Calculated properties

Within MN12-SX, Sr2CaMgCl8 (space group Cmmm, orthorhombic) (+2% biaxial strain in (100), no Poisson relaxation) is found to have a calculated bandgap energy of 5.70 eV.
Within DFT-r2SCAN, Mn5Si3 (space group P63/mcm, hexagonal) ((0001) plane strained biaxially by +1%) is found to have a cell volume per atom of 11.1 Å3/atom. Measurements on unstrained Mn5Si3 (P63/mcm) find a volume of 12.44 Å³/atom (diffraction).
CaCoPd2Ga4 (space group R-3m, rhombohedral) was studied in DFT-r2SCAN, where its near-Fermi-level density of states (DOS, window half-width ≈ 0.2 eV) equals 0.333 states/eV per atom, its electron spin polarization in an energy window around EF equals -5.87 % and its maximum site-projected spin moment equals 1.229 μ_B.
K2PdF3I (space group Amm2, orthorhombic) was studied in DFT-r2SCAN, where its conduction-band effective mass equals 0.92 m0.
hexagonal U3O8 was studied in DFT-r2SCAN, where its formation energy per atom equals -3.43 eV/atom. Experiment gives U3O8 (Amm2) a formation enthalpy of -854.4 kcal/mol (298 K, combustion calorimetry).
Within DFT-r2SCAN, BaPd2Si (space group P63/mmc, hexagonal) is found to have a formation energy per atom of -0.71 eV/atom.
Ti2Si5C7 (space group R3m, rhombohedral) was studied in mTASK, where its calculated smallest valence-to-conduction band gap at the same k-point equals 1.809 eV.
ScSb (space group P4/mmm, tetragonal) was studied in optB86b-vdW, where its formation energy per atom equals -0.65 eV/atom. When ScSb (Fm-3m) is measured, the formation enthalpy is -224 kJ/mol, or -1.161 eV/atom (298 K, direct synthesis calorimetry).
Within r2SCAN+rVV10, GePb10C3 (space group R3m, rhombohedral) is found to have a near-Fermi-level density of states (DOS, window half-width ≈ 0.4 eV) of 0.457 states/eV per atom.
Sr3PbO4 (space group Pm-3m, cubic) was studied in TASK, where its conduction-band effective mass equals 0.37 m0.
Within DFT-PBEsol, Y2Cr2B3 (space group C2/m) is found to have a near-Fermi-level density of states (DOS, window half-width ≈ 0.2 eV) of 0.644 states/eV per atom.
Within DFT-HSE06, La2Au4Zn2AlGa (space group C222, orthorhombic) (+3.6% [100]/[010] shear strain) (remark: doubtful: the k-mesh, or the interpolation on it, may be too coarse) is found to have a near-Fermi-level density of states (DOS, window half-width ≈ 0.2 eV) of 0.543 states/eV per atom.